## iridium ditelluride in C2/m
DFT (PBEsol) results
V/N: 23.6 Å3/atom
expt.: IrTe2 (C2): volume = 23.77 Å³/atom (100 K, diffraction)